First-principles data

| crystal | symmetry | case | experiment | functional | remark | maximum zone-center phonon frequency (no LO-TO splitting) [1/cm] |
|---|---|---|---|---|---|---|
| Ga2Cu3ScO6 | C2/m, #12 | - | - | DFT (PBEsol) | without LO-TO splitting | 697 |
| TiSi | Cmmm, #65 | -2% uniaxial strain along [100] | - | DFT (PBE) | without LO-TO splitting | 352 |
| B2 TiZn | Pm-3m | -1.6% biaxial strain in the (001) plane | - | WC | without LO-TO splitting | 232 |
| VWO4 | Cmmm, #65 | - | - | PET-OMat-S (machine-learned potential) | doubtful: it relaxed to a cell whose proportions differ from the given one's by over 8%; without LO-TO splitting | 822 |
| AlGaN2 | P3m1, #156 | - | - | DFT (PBEsol) | without LO-TO splitting | 699 |
| cubic MgRbF3 | - | - | - | DFT (PBE) | without LO-TO splitting | 366 |
| AlGaAs2 | Pmc21, #26 | - | - | DFT (PBEsol) | without LO-TO splitting | 360 |
| SnSi5C4Ge2 | Pmm2, #25 | - | - | GFN1-xTB (tight binding) | without LO-TO splitting | 703 |
| GaInSc2S6 | Cm, #8 | - | - | DFT-LDA | without LO-TO splitting | 416 |
| β-brass (ZnCu) | - | - | - | PET-MAD-S 1.6 (machine-learned potential) | without LO-TO splitting | 209 |
| ZnKP | P63/mmc, #194 | - | - | DFT (PBE) | without LO-TO splitting | 310 |
| Ge3C | P3m1, #156 | - | - | r2SCAN meta-GGA | without LO-TO splitting | 622 |
| Ga3InSe2S2 | P3m1, #156 | +3% uniaxial strain along [1-100], other dimensions held | - | MACE-MPA-0+D3(BJ) (machine-learned potential) | without LO-TO splitting | 301 |
| TaScBa2O6 | P4/mmm, #123 | - | - | DFT (PBEsol) | without LO-TO splitting | 751 |
| Al2CoRu | P4/mmm, #123 | - | - | DFT-LDA | without LO-TO splitting | 394 |
| In3BN4 | Cm, #8 | - | - | DFT-LDA | without LO-TO splitting | 895 |
| ZnNaAs | P4/nmm, #129 | +2.25% biaxial strain in the (001) plane | - | DFT (PBE) | without LO-TO splitting | 210 |
| ZnMgO2 | P4/mmm, #123 | - | - | PET-OMAD-S (machine-learned potential) | without LO-TO splitting | 505 |
| α-cristobalite SiO2 | - | +1.5% biaxial strain in the (001) plane | unstrained SiO2 (P41212): highest zone-centre phonon 1196 cm⁻¹ (powder, infrared spectroscopy) | r2SCAN meta-GGA | without LO-TO splitting | 1205 |
| tetradymite-type Sb2SeTe2 | - | +1.5% biaxial strain in the (0001) plane | unstrained Sb2SeTe2 (rhombohedral tetradymite-type, R-3m): highest zone-centre phonon 168 cm⁻¹ (300 K, polarised micro-Raman) | PBE+D3(BJ) | without LO-TO splitting | 175 |
| CaB2CrO6 | R-3 | - | - | PET-OMat-S (machine-learned potential) | without LO-TO splitting | 1154 |
| Pb2SeTe | R-3m | - | - | PET-MAD-S 1.6 (machine-learned potential) | without LO-TO splitting | 120 |
| GeSi2N4 | Imma, #74 | +1.12% shear strain between [010] and [001] | - | DFT (PBEsol) | without LO-TO splitting | 903 |
| Ta2TiSi6 | C222 | - | - | MACE-MPA-0 (machine-learned potential) | without LO-TO splitting | 409 |